Computed values

vdW-DF gives FeNi₃Ag in Cmcm (remark: doubtful: it includes the strain energy of another functional's geometry) an E_form of 0.2 eV/atom.
HSE06 hybrid DFT predicts that V₇Mo in P4/mmm has an electronic DOS in a window of about ±0.2 eV centered on the Fermi energy of 1.154 states/eV per atom.
DFT-LDA predicts that HgAlInS₂Te₂ in C2 has a computed band gap of 0.7 eV.
RPA@PBEsol gives CoNiAl₂ in P4/mmm (remark: doubtful: it includes the strain energy of another functional's geometry) an E_form of -0.5 eV/atom.
r2SCAN meta-GGA gives AgCu2AsSe4 in P-42m (remark: doubtful: it relaxed to a cell whose proportions differ from the given one's by over 8%) an electronic DOS in a window of about ±0.2 eV centered on the Fermi energy of 0.583 states/eV per atom.
DFT-LDA gives KCNS in Pbcm (+1% uniaxial strain along [100]) a computed band gap of 3.8 eV.
r²SCAN+rVV10 predicts that Zr₂InB in R3̄m has an E_form of -0.5 eV/atom.
r2SCAN meta-GGA gives Cr2B in Fddd (+3.6% biaxial strain in the (001) plane, other dimensions held) a computed band gap of 0.0 eV. Measurements on unstrained Cr2B (Fddd) find a band gap of 0 eV (a metal, no gap).
M06-SX gives CuCrO₄ in Cmcm (+1.6% uniaxial strain along [100]) a maximum local spin moment of 0.812 μB.
rev-vdW-DF2 predicts that Tl₂TeS₄ in C2/m has an atomic volume of 26 Å3/atom.
MACE-MPA-0 (machine-learned potential) predicts that FePd₅Sb in P4/mmm has a bulk modulus of 136 GPa.
evGW0@r²SCAN predicts that Bi₃GaS₃Te₃ in Pm (-1.2% biaxial strain in the (001) plane) has a computed direct gap E_g,dir of 1.194 eV and a median of the optical transition energies of 3.500 eV.